First-principles data

crystal, space group, method, remark, E_f [eV per atom], lab value
Nb4CrGe3, I4/mcm, PBE, -, -0.40, -
SnSe, P63/mmc, rev-vdW-DF2, -, -0.41, "SnSe (Pnma): formation enthalpy -83.27 kJ/mol (298 K, Knudsen effusion mass spectrometry)"
TaW2Co2, I4/mmm, PBE, -, 0.09, -
CdHgSTe, P3m1, PBE, -, -0.30, -
VMoSe4, P-6m2, r2SCAN+rVV10, doubtful: it includes the strain energy of another functional's geometry, -0.79, -
Cu3Sb2, Pn-3m, PET-OMat-S (machine-learned potential), -, 0.24, -
TaS2, Pnnm, revPBE, -, -0.87, TaS2 (hexagonal): formation enthalpy -354 kJ/mol (298 K)
Sr2HfPbO6, Pmm2, SCAN, doubtful: it includes the strain energy of another functional's geometry, -2.78, -
NaLaMn2F8, I422, PBE+U, -, -3.45, -
NbNO, I41md, SevenNet-l3i5+D3(BJ) (machine-learned potential), -, -1.58, -
Zn3SeTe2, C222, MACE-MPA-0 (machine-learned potential), -, -0.55, -
TaZrTi2Si4, Pmmm, PBE, doubtful: it includes the strain energy of another functional's geometry, -0.43, -
TaNbC2, P3m1, RPBE, doubtful: it includes the strain energy of another functional's geometry, -0.64, -
Al3Ga3P2As4, Cm, PBE, doubtful: it includes the strain energy of another functional's geometry, -0.44, -
Ta2O5, Pbam, PBE, doubtful: it includes the strain energy of another functional's geometry, -2.88, Ta2O5 (phase not stated): formation enthalpy -2060 kJ/mol
Hf2TiCN2, Imm2, PW91, -, -1.69, -